Calculated properties

- MnFe (P-6m2): DFT-r2SCAN density of states N(E) averaged over approximately EF ± 0.2 eV 1.130 states/eV per atom, ⟨vF⟩ 3.524 10⁵ m/s
- Cs2MoLiF6 (Fm-3m): DFT-PBE (remark: doubtful) reciprocal of the direction-averaged inverse hole effective mass 7.880 m₀
- 1T-MoS2: rev-vdW-DF2 atomic volume 18 Å³ per atom [experiment: MoS2 (R3m): volume = 17.73 Å³/atom (diffraction)]
- GeSi5C5Sn (R3), biaxial ε∥ = -1%, (0001) plane: MS2 (remark: doubtful) electron band mass 0.36 m₀
- SrTiO3 (P4/mbm), biaxial ε∥ = -0.8%, (110) plane: GLLB-SC calculated lowest direct bandgap 4.037 eV [experiment: unstrained SrTiO3 (Pm-3m): smallest direct gap = 3.74 eV (photoelectrolysis quantum efficiency)]
- ZrTaC2 (P4/mmm), biaxial ε∥ = -1.6%, (001) plane: DFT-PBEsol density of states N(E) averaged over approximately EF ± 0.2 eV 0.277 states/eV per atom, ⟨vF⟩ 7.547 10⁵ m/s, energy difference ΔE with respect to the unstrained lattice 14.44 meV atom⁻¹, mean in-plane stress σ∥ (positive = tensile) -12.17 GPa
- Cd6S3Se2Te (Cm): PET-OMat-S (machine-learned potential) softest optical mode frequency at q = 0 (negative if unstable) 30.43 cm-1
- Ag6InSi (P4/mmm): DFT-r2SCAN lattice constant a 4.130 Å, c-axis length 8.218 Å, density 9.361 g cm⁻³, nearest-neighbor distance averaged over all atoms 2.868 Å, shortest In–X distance (X in the first shell) 2.920 Å, maximum distance from In to its first-shell neighbors 2.976 Å
- ordered HgS0.5Se0.5 (P3m1): Stillinger-Weber (force field) atomic volume 27 Å³ per atom
- PbZrO3 (P4mm), +2% biaxial strain in the (001) plane, other dimensions held: DFT-PBEsol (remark: without LO-TO splitting) highest phonon wavenumber at q = 0 (without LO–TO splitting) 524 cm-1
- ZrNb3Si2Ge2 (Pmm2), (001)-plane biaxial strain: +1.6%, cell clamped out of plane: DFT-PBEsol density of states N(E) averaged over approximately EF ± 0.2 eV 0.565 states/eV per atom, mean in-plane stress σ∥ (positive = tensile) 6.625 GPa
- B4SbP3 (P-43m), biaxial ε∥ = +3%, (110) plane: PET-OMat-S (machine-learned potential) energy difference ΔE with respect to the unstrained lattice 23.72 meV atom⁻¹, mean in-plane stress σ∥ (positive = tensile) 9.152 GPa
- LaAuAl3 (I4mm), pressurized to 6 GPa: DFT-PBEsol density of states N(E) averaged over approximately EF ± 0.2 eV 0.243 states/eV per atom
- SrZrPd2P2 (R3m): vdW-DF (remark: doubtful: it includes the strain energy of another functional's geometry) formation energy from the elements -0.8 eV per atom
- tetragonal BaTiO3 (P4mm), biaxial ε∥ = +2%, (001) plane: DFT-HSE06 calculated lowest direct bandgap 3.580 eV [experiment: unstrained BaTiO3 (P4mm): smallest direct gap = 3.05 eV (298 K, optical absorption)]
- Tb2Cu9Mn3P7 (Pm): DFT-PBE atomic volume 14 Å³ per atom [experiment: Tb2Cu9Mn3P7 (P-6): volume = 14.40 Å³/atom (173 K, diffraction)]
- MgZn2Se3 (Imm2), uniaxial [001] strain of +1.5%: DFT-r2SCAN electron band mass 0.16 m₀
- PbAlGeH (P3m1), -1.5% uniaxial strain along [0001]: PBE+SOC (remark: doubtful) density of states N(E) averaged over approximately EF ± 0.2 eV 0.125 states/eV per atom
- ZrTa2 (I4/mmm), uniaxial [001] strain of -3%: EAM (force field) softest optical mode frequency at q = 0 (negative if unstable) 127.4 cm-1
- GeZn2PSb (P4mm), pressurized to 3 GPa: DFT-PBEsol density of states N(E) averaged over approximately EF ± 0.2 eV 0.340 states/eV per atom
- CaFe2S4 (I41/amd): DFT-PBE atomic volume 19 Å³ per atom
- TiSiO4 (Cmmm), -0.5% biaxial strain in the (001) plane: PET-OMat-S (machine-learned potential) (remark: without LO-TO splitting) highest phonon wavenumber at q = 0 (without LO–TO splitting) 839 cm-1
- ordered Ge0.5Si0.5O2 (Cmmm), biaxial ε∥ = +2%, (100) plane: RPBE energy difference ΔE with respect to the unstrained lattice 13.06 meV atom⁻¹, mean in-plane stress σ∥ (positive = tensile) 11.06 GPa
- Ga4Al3As7 (R3m): DFT-PBEsol calculated bandgap energy 0.8 eV
- Ba2TiSnO6 (Pmm2), -0.8% uniaxial strain along [001]: DFT-r2SCAN energy difference ΔE with respect to the unstrained lattice 0.574 meV atom⁻¹, applied uniaxial stress (σ > 0 for tension) -1.442 GPa
- MgO (F-43m): rigid-ion Morse (force field) Voigt–Reuss–Hill shear modulus 29.96 GPa, Young's modulus E in the Hill approximation 83.04 GPa, C11 135.6 GPa, C12 114.2 GPa, C44 57.88 GPa, Poisson's ratio (Hill) 0.386 [experiment: MgO (Fm-3m): shear modulus = 131 GPa, Poisson's ratio = 0.18 (298 K); MgO (phase not stated): Young's modulus = 316 GPa (ceramic, 298 K, dense, single-phase)]
- Mg2TiO4 (Fd-3m), at the lattice parameters of Mg2SiO4: DFT-PBE ε(0) 8 [experiment: unstrained Mg2TiO4 (Fd-3m): static permittivity = 16 (ceramic)]
- Hg3ZnSeTe3 (R3m): DFT-PBEsol calculated bandgap energy 0.0 eV
- chalcopyrite LiInTe2 (I-42d), biaxial ε∥ = +3%, (001) plane: DFT-PBE (remark: without LO-TO splitting) highest phonon wavenumber at q = 0 (without LO–TO splitting) 280 cm-1
- LiBS2 (R3m): PET-OMat-S (machine-learned potential) formation energy from the elements -0.5 eV per atom
- PtCo3GeS2 (R-3m): DFT-PBEsol atomic volume 13 Å³ per atom
- Sr2ScNbO6 (P4/mmm): SevenNet-l3i5+D3(BJ) (machine-learned potential) atomic volume 14 Å³ per atom